DFT results

Within r2SCAN, Sr4As2ClBr (P2/m) (+1% biaxial strain in the (100) plane) is found to have a lattice constant a of 7.668 Å, a lattice constant b of 4.579 Å, a lattice constant c of 7.931 Å, a density of 3.911 g/cm³, a mean distance to the nearest neighbour of 3.133 Å and a shortest distance from Cl to its first shell of neighbours of 3.325 Å.
AsBi2SbSr4Zn2 (Cm, no. 8) was studied in r2SCAN, where its lattice constant a equals 18.93 Å, its lattice constant b equals 4.557 Å, its lattice constant c equals 7.531 Å, its density equals 5.603 g/cm³, its mean distance to the nearest neighbour equals 2.855 Å and its β of the conventional cell equals 90.14 °.
Ti4Fe (I4/m) (-0.8% biaxial strain in the (001) plane) was studied in r2SCAN, where its lattice constant a equals 7.091 Å, its lattice constant c equals 3.016 Å, its density equals 5.416 g/cm³, its mean distance to the nearest neighbour equals 2.546 Å, its shortest distance from Ti to its first shell of neighbours equals 2.546 Å and its longest distance from Ti to its first shell of neighbours equals 3.016 Å.
Al2CaSe4 (Cccm, no. 66) was studied in HSE06, where its lattice constant a equals 6.222 Å, its lattice constant b equals 10.69 Å, its lattice constant c equals 10.69 Å, its density equals 3.832 g/cm³ and its mean distance to the nearest neighbour equals 2.498 Å. As measured, Al2CaSe4 (Cccm) has a = 6.33 Å (crystal structure determination, on the paper's own axes).
Within r2SCAN, Pd5V (Cmmm, no. 65) is found to have a lattice constant a of 3.880 Å, a lattice constant b of 11.64 Å, a lattice constant c of 3.893 Å, a density of 11.01 g/cm³ and a mean distance to the nearest neighbour of 2.708 Å.
BaO6Se2Sr (R-3, no. 148) (+1.5% axial strain in the [1-100] direction) was studied in r2SCAN, where its lattice constant a equals 5.924 Å, its lattice constant c equals 17.93 Å, its density equals 4.418 g/cm³, its mean distance to the nearest neighbour equals 1.895 Å, its shortest distance from Ba to its first shell of neighbours equals 2.798 Å and its longest distance from Ba to its first shell of neighbours equals 2.813 Å.
AlAs4GaIn4P2 (Cm, no. 8) ((001) biaxial strain, ε = -1.5%) was studied in HSE06, where its lattice constant a equals 21.37 Å, its lattice constant b equals 4.107 Å, its lattice constant c equals 7.261 Å, its density equals 5.057 g/cm³, its mean distance to the nearest neighbour equals 2.491 Å and its shortest distance from As to its first shell of neighbours equals 2.427 Å.
AuGeAs2 (C2/m) (at 5 GPa) was studied in r2SCAN, where its lattice constant a equals 11.15 Å, its lattice constant b equals 3.622 Å, its lattice constant c equals 3.998 Å, its density equals 9.167 g/cm³, its mean distance to the nearest neighbour equals 2.530 Å and its shortest distance from Ge to its first shell of neighbours equals 2.697 Å.